Formula & Symmetry & Case & Functional & Theoretical VBM–CBM gap [eV] & measured \\
\hline
GeSiO$_{4}$ & P6$_{3}$ & - & PBE+D3(BJ) & 4.4 & - \\
CuGeO2 & P4/nmm & at 2.5 GPa & PBEsol+U & 0.0 & - \\
Pb$_{2}$ZrSnO$_{6}$ & R3m & uniaxial [0001] strain of -2.25%, laterally clamped & HSE06@PBE & 4.4 & - \\
SnCdGe$_{2}$N$_{4}$ & Cm & - & HSE06 & 0.7 & - \\
AgBiS$_{2}$ & R$\bar{3}$m & - & PBE0 & 1.5 & AgBiS2 (phase not stated): band gap = 0.9 eV (reflectivity) \\
SnHfO$_{2}$S & P4/mmm & under 4 GPa pressure & r²SCAN & 0.8 & - \\
HfTi$_{3}$O$_{8}$ & C2/m & - & GW (G0W0 from PBEsol) & 3.4 & - \\
Bi$_{2}$CoAlO$_{6}$ & R3 & - & PBEsol & 0.7 & - \\
La$_{7}$Ni$_{3}$ & P6$_{3}$mc & (10$\bar{1}$0)-plane biaxial strain: +2% & optB86b-vdW & 0.0 & unstrained La7Ni3 (P63mc): band gap = 0 eV (a metal, no gap) \\
Sc$_{5}$In$_{2}$GaN$_{8}$ & Cm & - & LAK & 1.7 & - \\
Cr$_{3}$Si & Pm$\bar{3}$n & - & BLYP & 0.0 & band gap = 0 eV (A15, metallic, no gap) \\
Tl$_{2}$ClI & Amm2 & [100] axis strained uniaxially by -3% & HSE06 & 2.2 & - \\